With r2SCAN, we obtain for BeHgSn2As4 (I-4) a lowest optical phonon at the zone centre (negative if imaginary) of 47.15 cm⁻¹.

Calculations on CsKS (R-3m) with PBEsol+D3(BJ) yield a volume of 35.8 Å³/atom.

Calculations on CaIn2Se4 (I422) with HSE06 yield a computed band gap of 2.38 eV.

With HSE06+D3, we obtain for CO2 (Pnma) (at 2 GPa) (remark: without LO-TO splitting) a top optical phonon of 2491 cm-1. As measured, CO2 (alpha-CO2 (cubic), Pa-3) has a highest zone-centre phonon of 2344 cm⁻¹ (film, 65 K, infrared transmission spectroscopy).

With HISS, we obtain for TaPt2Ni (I4/mmm) a computed band gap of 0.00 eV.

Calculations on TiTa3Nb4 (P4/mmm) with PET-OMat-S (machine-learned potential) yield an elastic constant C44 of 10.18 GPa, a Poisson's ratio (Hill average) of 0.451, a longitudinal speed of sound in a polycrystal of 4.106 km/s, a transverse speed of sound in a polycrystal of 1.225 km/s and an elastic Debye temperature of 158.2 K.

Calculations on rock salt LaN (Fm-3m) with PET-MAD-S 1.6 (machine-learned potential) (remark: doubtful) yield an energy relative to the wurtzite structure of -76.99 meV/atom.

With PBEsol, we obtain for ordered IrGa0.5Al0.5 (P4/mmm) a resistivity times mean free path, ρλ (mean over directions) of 18.96 10⁻¹⁶ Ω m², a resistivity times mean free path, ρλ (in the basal plane) of 18.14 10⁻¹⁶ Ω m², a resistivity times mean free path, ρλ (along c) of 20.87 10⁻¹⁶ Ω m², a Poisson's ratio (Hill average) of 0.375, a longitudinal speed of sound in a polycrystal of 4.777 km/s and a transverse speed of sound in a polycrystal of 2.136 km/s.

Calculations on Pt8Ga (I4/mmm) with r2SCAN yield a volume of 15.1 Å³/atom.

Calculations on Ti2CS (R3m) with r2SCAN yield a volume of 12.5 Å³/atom. Experimentally, Ti2CS (P63/mmc) has a volume of 12.49 Å³/atom (diffraction).

Calculations on Ba2FeO2F2 (I4/mmm) with PBEsol+SOC yield a net moment of 0.50 μB/atom.

With revTPSS, we obtain for CsLaO2 (R3m) a volume of 21.2 Å³/atom.

With r2SCAN+SOC, we obtain for CaHfNb2B8 (Immm) an energy of formation of -0.75 eV/atom.

Calculations on ZnTlF6 (P-1) with rVV10 (remark: doubtful: it relaxed to a cell whose proportions differ from the given one's by over 8%) yield a bulk modulus of 28 GPa.

Calculations on Ir3Co2 (I4/mmm) with PET-OMat-S (machine-learned potential) yield a highest zone-centre vibration of the computed cell of 245.5 cm⁻¹.

Calculations on AgCuBi2S2Te2 (C2) with optPBE-vdW yield a hole mass (harmonic mean over directions) of 0.725 m_e.

With PBEsol, we obtain for NaLiMgS2 (I-4m2) a mean electronic relative permittivity of 4.049, a long-wavelength refractive index (mean over directions) of 2.012 and a birefringence (extraordinary less ordinary index) of -0.060.

Calculations on Ba2ZrTaO6 (P4/mmm) with r2SCAN yield a volume of 14.3 Å³/atom.

With r2SCAN, we obtain for BaAu4ZnIn (I-4m2) a volume of 21.2 Å³/atom.

Calculations on wurtzite BeSe (P63mc) with HSE06+BSE yield a refractive index at 589 nm with excitons of 2.579.

With r2SCAN, we obtain for Nb3Au2 (I4/mmm) (+3% uniaxial strain along [100], other dimensions held) (remark: without LO-TO splitting) a top optical phonon of 238 cm-1.

Calculations on chalcopyrite AgGaSe2 (I-42d) with r2SCAN (remark: without LO-TO splitting) yield a top optical phonon of 240 cm-1. Measurements on it find a highest zone-centre phonon of 252 cm⁻¹ (by infrared spectroscopy).

With r2SCAN, we obtain for MgGaAlSeS2Te (P1) (-0.8% biaxial strain in the (001) plane) a volume of 25.4 Å³/atom.

Calculations on ordered In0.25Al0.75As0.25Sb0.75 (R3m) with PET-OMAD-S (machine-learned potential) yield a shear modulus (Hill average) of 24.92 GPa, a Young's modulus (Hill average) of 64.16 GPa, an elastic constant C11 of 86.25 GPa, an elastic constant C12 of 32.22 GPa, an elastic constant C13 of 29.31 GPa and an elastic constant C33 of 98.71 GPa.

With HSE06, we obtain for Ge5STe4 (R-3m) a computed band gap of 0.45 eV.

Calculations on SnGeSeTe (P21/m) (+2% uniaxial strain along [010]) with r2SCAN+rVV10 yield a longest distance from Te to its first shell of neighbours of 2.935 Å and a mean transverse strain of -0.761 %.

Calculations on HfTi2AlB (P4/mmm) with r2SCAN yield a volume of 16.5 Å³/atom.

Calculations on Ba2RuInO6 (Fm-3m) (+0.5% biaxial strain in the (111) plane) with HSE06 (remark: not the ground state) yield a volume of 13.8 Å³/atom. Experimentally, unstrained Ba2RuInO6 (P-3m1) has a volume of 14.34 Å³/atom (diffraction).

Calculations on LiLuTe2 (P3m1) with PBEsol yield a static permittivity of 14.0.

With MACE-MPA-0 (machine-learned potential), we obtain for IrPtNiAl3 (P4mm) an energy of formation of -0.84 eV/atom.

Calculations on ordered Mg0.5Zn0.5O (P63mc) (at 9 GPa) with r2SCAN yield a computed smallest direct gap of 2.384 eV. Measurements on Mg0.5Zn0.5O (alloy, P63mc) find a band gap of 4.5 eV (film).

Calculations on CaZn2Ga3 (P6/mmm) with r2SCAN+SOC yield a density of states within about 0.2 eV of the Fermi level of 0.340 states/eV per atom.